First-principles data

Al2AuMg in Cmcm, no. 63 | DFT-PBEsol | magnetic moment 0.0 μB per atom
AlAu2La in Fm-3m, no. 225 | DFT-r2SCAN | volume 22 Å³ per atom
Cs2Ge2Se5 in C2/c, no. 15, temperature: 300 | r2SCAN+rVV10 | lattice thermal conductivity in its best direction at 300 K by the Boltzmann equation in r2SCAN 0.34 W/(m K) | mean lattice thermal conductivity with one isotope of each element at 300 K by the Boltzmann equation in r2SCAN 0.27 W/(m K) | share of the heat-carrying phonons' scattering that is by four-phonon collisions at 300 K by the Boltzmann equation in r2SCAN 15 % | free path beyond which half of the heat is carried at 300 K by the Boltzmann equation in r2SCAN 11.4 nm
CeSnN in P4/nmm | DFT-r2SCAN | magnetic moment 0.0 μB per atom
potassium peroxodicarbonate in C2, no. 5 | DFT-r2SCAN | computed least direct gap 5.15 eV
CoLiF4 in Cmmm, no. 65 | r2SCAN+U | magnetic moment 0.0 μB per atom
Be2CuBS4 in Pmn21, no. 31, temperature: 300, bands: hse06, carriers: holes, doping: 19 | strained cells' levels (r2SCAN, without spin-orbit coupling) | holes' deformation potential 1.9 eV
LiCdGa in Cmcm | DFT-r2SCAN | formation energy -0.2 eV per atom
zinc antimonate in P-31m, no. 162 | DFT-r2SCAN | computed band gap 2.3 eV; vs experiment: ZnSb2O6 (P42/mnm): band gap 3.35 eV (powder, UV-vis diffuse reflectance)
TiGe2O6 in P-31m, no. 162 | DFT-r2SCAN | computed least direct gap 2.89 eV
Cd2PdSr6 in P-62m, no. 189 | DFT-r2SCAN | magnetic moment 0.0 μB per atom
Bi2TlTe2 in R-3m, no. 166 | r2SCAN+rVV10 | computed least direct gap 0.36 eV
PdFe2Ge in P4/mmm, no. 123 | DFT-r2SCAN | root-mean-square Fermi velocity 5.54 10⁵ m/s | excess of the majority spin's squared plasma frequency over the minority's 18.4 eV²
Ti2BC in C2/m, no. 12 | DFT-r2SCAN (remark: the magnetic order is undecided) | magnetic moment 0.0 μB per atom
rubidium dibromoiodate in Pnma, no. 62 | r2SCAN+rVV10 | largest Brillouin figure n⁷p²/ρv 3241 10⁻⁹ m² s/kg | change of the mean refractive index with pressure 83.73 10⁻³ per GPa | largest stress-optic coefficient 77.25 per TPa | largest acousto-optic figure of merit for longitudinal sound 311.78 10⁻¹⁵ s³/kg
Sc2HfAl2C3O2 in R3m | DFT-r2SCAN | density 5.48 g/cm³ | energy above competing phases 48 meV/atom | cohesive energy 6.73 eV/atom | states at Fermi level 0.05 per eV per atom
CuSn in P6/mmm | DFT-PBE | volume 20 Å³ per atom; vs experiment: CuSn (P63/mmc): volume 19.33 Å³/atom (diffraction)
ZnCuIr3Li in P-6, no. 174 | DFT-PBEsol | phonon-limited resistivity at 300 K 23 μΩ cm
ordered Hg0.5Cd0.5S in Pmn21, no. 31 | r2SCAN+rVV10 | density 6.37 g/cm³ | cohesive energy 2.51 eV/atom
ZrCuTlTe3 in P21/m, no. 11 | DFT-r2SCAN | magnetic moment 0.0 μB per atom
TiGeO4 in P2/c | DFT-PBEsol | magnetic moment 0.0 μB per atom
BeSr2O3 in Cmce, no. 64 | DD-r2SCANH with spin-orbit coupling | excess of the least direct gap over the band gap by DD-r2SCANH 0.14 eV
Pt3SrB2 in P6/mmm, no. 191 | DFT-r2SCAN | magnetic moment 0.0 μB per atom
YSI in Pmmn | r2SCAN+rVV10 | formation energy -2.1 eV per atom